Calculated properties

Al$_3$B$_3$N$_5$P (Amm2, orthorhombic) / DFT-LDA / atomic volume: 11.7 A^3/atom
ScGe$_2$SbSe$_5$ (P3m1, trigonal), -0.75% biaxial strain in the (0001) plane / rev-vdW-DF2 / atomic volume: 23.9 A^3/atom
PbSnP$_2$ (R3m, rhombohedral), +4.5% biaxial strain in the (0001) plane / DFT-LDA / atomic volume: 31.4 A^3/atom
AuAgTe$_4$ (P2/c, monoclinic), -4.5% biaxial strain in the (100) plane / PBE+D3(BJ) / atomic volume: 25.5 A^3/atom [experimental value: unstrained AuAgTe4 (P2/c): volume 27.76 Å³/atom (diffraction)]